Computed values

HfS$_{4}$Sn, 2D sheet / LDA / VBM depth below vacuum 6.75 eV
monoclinic Ge$_{2}$SiSn (Pm), under biaxial strain of +0.75% in the (100) plane / GFN1-xTB (tight binding) / average volume per atom 25.6 Å³/atom
tetragonal strontium dicarbide (I4/mmm), under uniaxial strain of -1.5% in the [110] direction / PBE / elastic strain energy 1.708 meV per atom / applied uniaxial stress (σ > 0 for tension) -1.406 GPa
Mg2Al5 (C2/m) / LDA / average volume per atom 17.4 Å³/atom
monoclinic GeHf$_{2}$Ni$_{2}$Si$_{3}$ (Pm) / r²SCAN / N(E) within ~0.2 eV of E$_{F}$ 0.507 states/eV per atom
orthorhombic GeO$_{4}$Te (Cmmm) / PBEsol / mass per unit volume 6.136 g/cm3 / ⟨d$_{NN}$⟩ 1.959 Å / lattice parameter along the a axis 6.761 Å / b-axis lattice constant 6.812 Å / c 3.105 Å / average Ge-site bond length (6 nearest neighbors) 1.941 Å
hexagonal Ga$_{4}$Ti$_{5}$ (P6$_{3}$/mcm), under uniaxial strain of +1% in the [0001] direction / MACE-MPA-0 (machine-learned potential) / elastic strain energy 0.933 meV per atom / applied uniaxial stress (σ > 0 for tension) 1.856 GPa
trigonal C$_{4}$Ge$_{2}$Pb$_{3}$Sn$_{3}$ (P3m1) / LDA / N(E) within ~0.4 eV of E$_{F}$ 0.223 states/eV per atom
PbS (Fm-3m), on the lattice of PbSe / r²SCAN / ⟨d$_{NN}$⟩ 3.089 Å / average S-site bond length (6 nearest neighbors) 3.089 Å
hexagonal AlGaN$_{2}$ (P$\bar{6}$m2) / PBE+D3(BJ)-ATM+SOC / computed direct band gap 1.931 eV
cubic AuHf (Pm$\bar{3}$m) / r²SCAN / average volume per atom 19.2 Å³/atom
orthorhombic HfO$_{4}$V (Cmmm), under uniaxial strain of -0.8% in the [100] direction / r²SCAN+rVV10 / computed energy gap 0.18 eV
tetragonal CoLa$_{2}$NbS$_{6}$ (P4/mmm) / MACE-MPA-0 (machine-learned potential) / G$_{H}$ 24.06 GPa / VRH Young's modulus 65.99 GPa / elastic tensor component C$_{11}$ 124.9 GPa / elastic tensor component C$_{12}$ 75.69 GPa / elastic tensor component C$_{13}$ 55.76 GPa / elastic tensor component C$_{33}$ 144.9 GPa
fcc titanium / LDA / N(E) within ~0.2 eV of E$_{F}$ 1.585 states/eV per atom / average Fermi velocity 3.773 10⁵ m/s / structural energy difference ΔE relative to the bcc phase -37.66 meV per atom
orthorhombic titanium monosilicide (Cmmm), -3% [001] uniaxial strain, lateral dimensions fixed / PBE / N(E) within ~0.2 eV of E$_{F}$ 0.536 states/eV per atom
tetragonal CoGa$_{3}$ (P4$_{2}$/mnm), under uniaxial strain of +1% in the [100] direction / PBE / average volume per atom 16.0 Å³/atom; vs lab value: unstrained CoGa3 (P42/mnm): volume 15.33 Å³/atom (diffraction)
trigonal S$_{3}$SeVW (P3m1) / rev-vdW-DF2 / ΔH$_{f}$ -0.90 eV per atom
Ni2GeSi (Pmc21) / SevenNet-l3i5 (machine-learned potential) / K$_{0}$ 164 GPa
B2 RuZr (Pm$\bar{3}$m) / PBEsol / N(E) within ~0.2 eV of E$_{F}$ 0.307 states/eV per atom / average Fermi velocity 6.941 10⁵ m/s / melting temperature T$_{m}$ 2301 K; vs lab value: melting point 2130 °C
cubic sodium tungsten bronze (NaO$_{3}$W) / PBEsol / lattice parameter along the a axis 3.884 Å / mass per unit volume 7.224 g/cm3 / ⟨d$_{NN}$⟩ 2.103 Å; vs lab value: a = 3.862 Å (perovskite, cubic or pseudocubic cell)
orthorhombic GeIr$_{5}$Mn$_{2}$P$_{2}$ (Pbam) / PBE / ΔH$_{f}$ -0.18 eV per atom
MnP-type NiSi (Pnma), -0.8% biaxial strain in the (001) plane / LDA (remark: doubtful: the k-mesh, or the interpolation on it, may be too coarse) / N(E) within ~0.2 eV of E$_{F}$ 0.263 states/eV per atom
GeSiO4 (C2), at 4 GPa / PW91 / computed direct band gap 4.481 eV
hexagonal ReSTe (P$\bar{6}$m2) / MACE-MPA-0 (machine-learned potential) (remark: doubtful: it includes the strain energy of another functional's geometry) / ΔH$_{f}$ 0.01 eV per atom
cubic PtSe (F$\bar{4}$3m) / PBEsol / N(E) within ~0.2 eV of E$_{F}$ 0.854 states/eV per atom / average Fermi velocity 6.517 10⁵ m/s / energy per atom referenced to the P42/m structure 355.8 meV per atom
cubic GeO$_{6}$Sr$_{2}$Ti (Fm$\bar{3}$m) / vdW-DF2 (remark: doubtful: it includes the strain energy of another functional's geometry) / ΔH$_{f}$ -2.88 eV per atom
rhombohedral Cu$_{3}$ScSe$_{3}$ (R$\bar{3}$) / PBEsol / electron effective mass 0.90 m_e
trigonal CN$_{2}$NiTi$_{2}$ (P3m1) / optB88-vdW / average volume per atom 10.2 Å³/atom
monoclinic AlN$_{4}$ScY$_{2}$ (P2/m) / PBE / computed energy gap 0.28 eV
MoSTe (P-3m1) / PBE+D3(BJ) / lattice parameter along the a axis 3.315 Å / c 12.90 Å / mass per unit volume 6.916 g/cm3 / ⟨d$_{NN}$⟩ 2.513 Å
cubic Fe$_{3}$In (Pm$\bar{3}$m), same cell size and shape as Pt$_{3}$In / PW91 / N(E) within ~0.2 eV of E$_{F}$ 0.904 states/eV per atom / average Fermi velocity 2.644 10⁵ m/s / DOS spin polarization near E$_{F}$ -49.92 % / highest spin moment of any atom 2.713 μB
tetragonal BaHf$_{2}$O$_{6}$Pb (P4/mmm), shear strain of +6.75% between the [110] and [001] directions / PBEsol / computed energy gap 3.23 eV